Calculated properties

BaNbSbO6 (space group P-31c) | r²SCAN | 5p orbital population per Sb atom (occupied states): 1.0 | DOS-weighted average of E − E_VBM over occupied Sb 5p states: -4.11 eV | 2p orbital population per O atom (occupied states): 5.0 | DOS-weighted average of E − E_VBM over occupied O 2p states: -1.79 eV
marcasite-type FeSe2 | r²SCAN | enthalpy of formation: -0.30 eV per atom; vs measured: formation enthalpy = -108.7 kJ/mol (powder, 298.15 K, assessed thermochemical data)
Ba2Sb2As (space group Immm) | r²SCAN+rVV10 | NN Sb–As separation: 3.13 Å | NN Ba–As separation: 3.46 Å
platinum tin sulfide PtSnS (space group P213) | r²SCAN | mean atoms-in-molecules (AIM) basin volume for Pt: 20.9 Å3 | mean atoms-in-molecules (AIM) basin volume for Sn: 18.1 Å3 | mean atoms-in-molecules (AIM) basin volume for S: 19.5 Å3
Ge3BrCl5 (space group C2/m) | r²SCAN+rVV10 | 4s orbital population per Ge atom (occupied states): 1.9 | DOS-weighted average of E − E_VBM over occupied Ge 4s states: -6.30 eV | 4p orbital population per Ge atom (occupied states): 1.5 | 4p orbital population per Br atom (occupied states): 5.2 | DOS-weighted average of E − E_VBM over occupied Br 4p states: -2.68 eV | 3p orbital population per Cl atom (occupied states): 5.4
intermetallic Sc4NiRh2Ag (space group R-3m) | r²SCAN | enthalpy of formation: -0.69 eV per atom
Zr4VSe8 (space group C2/m) | r²SCAN | N(E_F): 0.37 per eV per atom
intermetallic FeCoRhGa (space group F-43m) | r²SCAN | 4s orbital population per Ga atom (occupied states): 1.2 | occupied Ga 4s band center relative to the Fermi level: -7.79 eV | 4p orbital population per Ga atom (occupied states): 2.6 | occupied Ga 4p band center relative to the Fermi level: -4.11 eV
FeOsO4 (space group I41md) | r²SCAN+U | V_zz at the Fe nucleus: -4.24 ×10²¹ V/m² | Fe quadrupolar asymmetry parameter η_Q: 0.36
barium aluminum silicide BaAlSi2 (space group Pnma) | r²SCAN | 5p orbital population per Ba atom (occupied states): 5.9 | occupied Ba 5p band center relative to the Fermi level: -13.94 eV | 3p orbital population per Al atom (occupied states): 2.1 | occupied Al 3p band center relative to the Fermi level: -4.83 eV | 3p orbital population per Si atom (occupied states): 3.3 | occupied Si 3p band center relative to the Fermi level: -3.20 eV
SmV2O6(IO3) (space group Pbcm) | r²SCAN | 2p orbital population per O atom (occupied states): 4.8 | DOS-weighted average of E − E_VBM over occupied O 2p states: -2.22 eV
BaY2Se3 (space group P-3m1) | r²SCAN+rVV10 | ε_2 at 0.5 eV excluding the intraband (Drude) term: 29 | ε_2 at 0.75 eV excluding the intraband (Drude) term: 19 | ε_2 at 1 eV excluding the intraband (Drude) term: 6.0 | ε_2 at 1.25 eV excluding the intraband (Drude) term: 3.0 | ε_2 at 1.5 eV excluding the intraband (Drude) term: 2.1 | ε_2 at 2 eV excluding the intraband (Drude) term: 1.0
calcium nickel aluminum silicide Ca2NiAl4Si2 (space group I4/mmm) | r²SCAN | enthalpy of formation: -0.53 eV per atom
LiSn2BrCl4 (space group C2/m) | r²SCAN+rVV10 | effective mass of electrons along the crystallographic b axis: 0.37 m_e | effective electron mass at 15° to the [101] direction: 0.39 m_e | effective electron mass at 5° to the [10−1] direction: 1.1 m_e
iron niobium oxide FeNbO4 (space group Pnc2) | r²SCAN+U | cell volume per atom: 10.9 A^3/atom; vs measured: FeNbO4 (P2/c): volume = 10.82 Å³/atom (diffraction)
Cs2U3(HPO3)4(PO4)2 (space group C2/m) | r²SCAN+U | energy above the convex hull: 0.0 meV/atom | theoretical density: 4.48 g/cm3
intermetallic Zr4PtGa (space group I422) | r²SCAN | enthalpy of formation: -0.65 eV per atom
protactinium plutonium oxide PaPu4O10 (space group I4/m) | r²SCAN+U | Pa 6d PDOS at E_F (states/eV/Pa atom): 0.013 | Pa 5f PDOS at E_F (states/eV/Pa atom): 0.097 | Pu 6d PDOS at E_F (states/eV/Pu atom): 0.022 | Pu 5f PDOS at E_F (states/eV/Pu atom): 1.59 | O 2p PDOS at E_F (states/eV/O atom): 0.023
La3BiO6 (space group R-3) | r²SCAN | elastic stiffness constant C15: 2.5 GPa
sodium barium rhenium oxide NaBa4Re3O12 (space group Im-3m) | r²SCAN | calculated band-gap energy (incl. SOC): 0.68 eV
intermetallic BaPd2Ag10 (space group Fmmm) | r²SCAN | mean Bader charge on barium atoms: 1.32 e | mean Bader charge on palladium atoms: -0.33 e | mean Bader charge on silver atoms: -0.07 e
cesium potassium neptunium fluoride Cs3K2NpF9 (space group P-3m1) | r²SCAN+U | μ_Np: 2.57 μ_B
intermetallic Ba2Pt4InGa3 (space group P-4m2) | r²SCAN | mean atoms-in-molecules (AIM) basin volume for Ba: 24.2 Å3 | mean atoms-in-molecules (AIM) basin volume for Pt: 26.0 Å3 | mean atoms-in-molecules (AIM) basin volume for In: 19.1 Å3 | mean atoms-in-molecules (AIM) basin volume for Ga: 15.5 Å3
lithium thallium antimonide Li2TlSb (space group Fm-3m) | r²SCAN | mean atoms-in-molecules (AIM) basin volume for Li: 4.0 Å3 | mean atoms-in-molecules (AIM) basin volume for Tl: 32.9 Å3 | mean atoms-in-molecules (AIM) basin volume for Sb: 46.5 Å3
LiCl2F8 (space group C2/c) | r²SCAN+rVV10 | bulk resistivity times mean free path along the axis where the product is largest: 143 ×10⁻¹⁶ Ω m² | spin polarization of the current: -100 %
TaCo6Al5 (space group Cmmm) | r²SCAN | cell volume per atom: 12.0 A^3/atom
LaZn3In (space group Cmme) | r²SCAN | La 5d PDOS at E_F (states/eV/La atom): 1.04 | La 4f PDOS at E_F (states/eV/La atom): 0.089 | Zn 3d PDOS at E_F (states/eV/Zn atom): 0.010 | In 5s PDOS at E_F (states/eV/In atom): 0.028 | In 5p PDOS at E_F (states/eV/In atom): 0.32
C7H11NO4S (space group P-1) | r²SCAN+rVV10 | bulk modulus B_0: 15 GPa
intermetallic La3In2Al (space group P-3m1) | r²SCAN | V_zz at the Al nucleus: 0.02 ×10²¹ V/m²
ScTi2Pt9 (space group P4/mmm) | r²SCAN | mean Bader charge on scandium atoms: 1.72 e | mean Bader charge on titanium atoms: 1.70 e | mean Bader charge on platinum atoms: -0.57 e
radium zinc americium oxide RaZnAm2O5 (space group I4/mcm) | r²SCAN | cell volume per atom: 14.9 A^3/atom
ZrIr2Si2 (space group P4/nmm) | r²SCAN | real part ε_1 of the complex permittivity for 633 nm light: 9.6 | imaginary relative permittivity (2nk) at 633 nm: 14